Computed values

According to TPSS, white tin (Sn) (under uniaxial strain of +1.5% in the [110] direction) has a D(E) averaged from about 0.2 eV below to about 0.2 eV above EF of 0.486 states/eV per atom and an average Fermi velocity of 12.72 10⁵ m/s.

At the hybrid DFT (HSE06) level, ZnSiN2 (space group I-42d) shows a calculated lowest direct bandgap of 4.783 eV.

According to hybrid DFT (HSE06), ScCo4Au (space group F-43m) has a V/N of 14.2 A^3/atom.

According to optB86b-vdW, NbW2MoSi8 (space group Cmmm) has a D(E) averaged from about 0.4 eV below to about 0.4 eV above EF of 0.223 states/eV per atom.

According to SG4, SrLa2Cu (space group P4mm) has a frequency of the lowest Γ-point optical mode (negative values denote imaginary frequencies) of 55.41 1/cm.

At the hybrid DFT (HSE06) level, LaSc3S4 (space group Pm-3m) shows a frequency of the lowest Γ-point optical mode (negative values denote imaginary frequencies) of 94.59 1/cm.

According to PBEsol+SOC, Co4Pt2Ni2Al3Si (space group Fmm2) (remark: doubtful) has a magnetic moment per atom of 0.14 μB/atom.

At the DFT (LDA) level, TaNb3C2P2 (space group P3m1) shows a D(E) averaged from about 0.2 eV below to about 0.2 eV above EF of 0.339 states/eV per atom.

According to GW (G₀W₀@r2SCAN), CdHg3Zn4Se8 (space group P3m1) has a calculated lowest direct bandgap of 0.523 eV.

At the HISS level, Sc2SbSe (space group R3m) (with the lattice vectors of Sc2SbTe) shows a D(E) averaged from about 0.2 eV below to about 0.2 eV above EF of 0.657 states/eV per atom and an average Fermi velocity of 3.017 10⁵ m/s.

At the DFT (r2SCAN) level, AgY2ScC (space group P4/mmm) shows a D(E) averaged from about 0.2 eV below to about 0.2 eV above EF of 1.008 states/eV per atom.

According to optB88-vdW, LaAu3Cu2 (space group P6/mmm) has a D(E) averaged from about 0.2 eV below to about 0.2 eV above EF of 0.687 states/eV per atom.

According to DFT (r2SCAN), SrMgAgSn2 (space group I-4m2) (+1.5% uniaxial strain along [001]) has a frequency of the lowest Γ-point optical mode (negative values denote imaginary frequencies) of 43.57 1/cm.

Measurements on MgS (Fm-3m) find a highest zone-centre phonon of 240 cm⁻¹ (infrared spectroscopy). According to DFT-PBEsol, MgS (space group Pmmn) (remark: without LO-TO splitting) has an ω_max(Γ) of 419 1/cm.

According to HSE06+D3, PCl3 (space group P63) (at 1 GPa) has a calculated bandgap energy of 5.02 eV.

According to DFT (r2SCAN), FeN2 (space group Pnnm) (remark: doubtful: it relaxed to a cell whose proportions differ from the given one's by over 8%) has a magnetic moment per atom of 0.63 μB/atom.

At the DFT (LDA) level, Sr2Mn2OSe2F2 (space group I4/mmm) (at a pressure of 12 GPa) (remark: doubtful) shows a D(E) averaged from about 0.2 eV below to about 0.2 eV above EF of 0.518 states/eV per atom.

According to HISS, TlPbI3 (space group R-3) has a B0 of 14 GPa.

At the MACE-MPA-0 (machine-learned potential) level, Cu5Ag (space group P2/m) shows a V/N of 13.1 A^3/atom.

At the BLYP level, Mo2IrNi (space group P4/mmm) shows a V/N of 14.7 A^3/atom.

According to PBEsol+D3(BJ), In4GeSb2Te (space group I-42m) has a formation energy of -0.02 eV atom⁻¹.

According to DFT (r2SCAN), HfZrSiGeO8 (space group I-4m2) has a V/N of 11.3 A^3/atom.

Measurements on unstrained MoP (P-6m2) find a highest zone-centre phonon of 409 cm⁻¹ (single crystal, Raman at room temperature). At the hybrid DFT (HSE06) level, WC-type MoP (+3% biaxial strain parallel to (11-20)) (remark: without LO-TO splitting) shows an ω_max(Γ) of 399 1/cm.

At the PET-OMAD-S (machine-learned potential) level, MgHg2ZnS4 (space group I-42m) shows a V/N of 22.9 A^3/atom.

At the DFT (r2SCAN) level, WMoIrCo (space group Pmmm) (-1.2% biaxial strain parallel to (001)) shows a calculated bandgap energy of 0.00 eV.

At the LDA (VWN) level, Ni2AuAg (space group Fm-3m) shows a D(E) averaged from about 0.2 eV below to about 0.2 eV above EF of 1.543 states/eV per atom, an average Fermi velocity of 1.764 10⁵ m/s, a spin polarization ratio near the Fermi energy of -35.26 % and a maximum local spin moment of 0.169 μB.

According to DFT-PBEsol, MgSnN2 (space group I-42d) (remark: doubtful: two programs disagree under PBEsol) has an orientationally averaged effective hole mass (harmonic average) of 0.346 m_e.

According to MACE-MPA-0+D3(BJ) (machine-learned potential), Cu3AgCl4 (space group I-42m) (+0.8% biaxial strain parallel to (001)) has a frequency of the lowest Γ-point optical mode (negative values denote imaginary frequencies) of 19.05 1/cm.

At the DFT (LDA) level, Mg2Cd3ZnS6 (space group C222) shows an orientationally averaged effective hole mass (harmonic average) of 0.387 m_e.

According to MACE-MPA-0 (machine-learned potential), La2CdSi (space group Pmmm) (remark: doubtful: it relaxed to a cell whose proportions differ from the given one's by over 8%) has a frequency of the lowest Γ-point optical mode (negative values denote imaginary frequencies) of 57.76 1/cm.

At the PET-OMat-S (machine-learned potential) level, SnPb3SSe2Te (space group Pmm2) shows a formation energy of -0.47 eV atom⁻¹.

According to PBEsol+U, ZnAlGaO4 (space group Imma) (remark: doubtful: it includes the strain energy of another functional's geometry) has an energy of mixing ΔE_mix (reference states: ZnGa2O4 and ZnAl2O4, both in space group Fd-3m) of 7.279 meV per atom.